DFT results

Cu4ZnAl (C2/m) (-0.75% biaxial strain in the (100) plane) was studied in BEEF-vdW, where its electronic DOS in a window of about ±0.2 eV centered on the Fermi energy equals 0.276 states/eV per atom, its energy relative to the unstrained structure equals 0.933 meV atom⁻¹ and its average in-plane stress (tensile positive) equals -1.381 GPa.

Within DFT (r2SCAN), TiCo2Sn (Fm-3m) (using the HfCo2Sn cell parameters) is found to have an electronic DOS in a window of about ±0.2 eV centered on the Fermi energy of 0.223 states/eV per atom, a mean Fermi velocity ⟨v_F⟩ of 4.383 10⁵ m/s, a spin polarization ratio near the Fermi energy of 90.58 % and a maximum local spin moment of 1.344 μ_B. When unstrained TiCo2Sn (Fm-3m) is measured, the ordered moment is 1.03 μB (for Co, Moment per Co).

Zn2LaPtGa (I4mm) was studied in mBEEF, where its electronic DOS in a window of about ±0.2 eV centered on the Fermi energy equals 0.597 states/eV per atom.

BaMgIn3 (I-4m2) (+1% (001) biaxial strain) was studied in r2SCAN+D3(BJ)-ATM+SOC, where its electronic DOS in a window of about ±0.2 eV centered on the Fermi energy equals 0.321 states/eV per atom, its energy relative to the unstrained structure equals 1.529 meV atom⁻¹ and its average in-plane stress (tensile positive) equals 0.766 GPa.

TaCr2 (Fd-3m) (+0.75% biaxial strain in the (111) plane) was studied in r2SCAN+SOC, where its electronic DOS in a window of about ±0.2 eV centered on the Fermi energy equals 0.881 states/eV per atom, its energy relative to the unstrained structure equals 1.796 meV atom⁻¹ and its average in-plane stress (tensile positive) equals 2.802 GPa.

Mg2Zr2Zn (I4/mmm) was studied in r2SCAN+rVV10+SOC, where its electronic DOS in a window of about ±0.2 eV centered on the Fermi energy equals 0.662 states/eV per atom.

SrZrCu2 (P4/mmm) was studied in vdW-DF2, where its electronic DOS in a window of about ±0.2 eV centered on the Fermi energy equals 1.038 states/eV per atom and its mean Fermi velocity ⟨v_F⟩ equals 2.640 10⁵ m/s.

Within r2SCAN+rVV10, PdCu6Ge (P-6m2) is found to have an electronic DOS in a window of about ±0.2 eV centered on the Fermi energy of 0.275 states/eV per atom.

Sr2ZnSi3 (Cm) (using the Sr2ZnAl3 cell parameters) was studied in hybrid DFT (HSE06) (remark: doubtful: a control may not isolate what it is meant to, or may not be quite as described), where its electronic DOS in a window of about ±0.2 eV centered on the Fermi energy equals 0.335 states/eV per atom.

La3CuGe3 (Imm2) (-3% biaxial (001) strain at constant perpendicular cell length) was studied in DFT-PBEsol, where its electronic DOS in a window of about ±0.2 eV centered on the Fermi energy equals 0.757 states/eV per atom, its energy relative to the unstrained structure equals 23.12 meV atom⁻¹ and its average in-plane stress (tensile positive) equals -5.507 GPa.

Within SCAN+rVV10, Ca2IrPt3 (R-3m) is found to have an electronic DOS in a window of about ±0.2 eV centered on the Fermi energy of 0.407 states/eV per atom.

Within vdW-DF3-opt2, Ca2Pb3Bi2O2 (P-4m2) is found to have an electronic DOS in a window of about ±0.2 eV centered on the Fermi energy of 0.062 states/eV per atom.

LaIr3Ge2 (P6/mmm) was studied in hybrid DFT (HSE06), where its electronic DOS in a window of about ±0.2 eV centered on the Fermi energy equals 0.221 states/eV per atom.

Within hybrid DFT (HSE06), TiGa (Cmcm) is found to have an electronic DOS in a window of about ±0.2 eV centered on the Fermi energy of 0.525 states/eV per atom, a mean Fermi velocity ⟨v_F⟩ of 5.364 10⁵ m/s and a total energy with respect to the P4/mmm structure of 54.96 meV atom⁻¹.

L12 Fe3Ge (+0.8% (001) biaxial strain) was studied in hybrid DFT (HSE06), where its electronic DOS in a window of about ±0.2 eV centered on the Fermi energy equals 0.325 states/eV per atom, its spin polarization ratio near the Fermi energy equals -24.63 %, its maximum local spin moment equals 3.026 μ_B, its energy relative to the unstrained structure equals 0.525 meV atom⁻¹ and its average in-plane stress (tensile positive) equals 0.949 GPa. Experimentally, unstrained Fe3Ge (Pm-3m) has an ordered moment of 2.2 μB (for Fe, magnetization and Mossbauer spectroscopy).

MgPt2Si (I4/mmm) was studied in LDA (VWN), where its electronic DOS in a window of about ±0.2 eV centered on the Fermi energy equals 0.705 states/eV per atom and its mean Fermi velocity ⟨v_F⟩ equals 4.145 10⁵ m/s.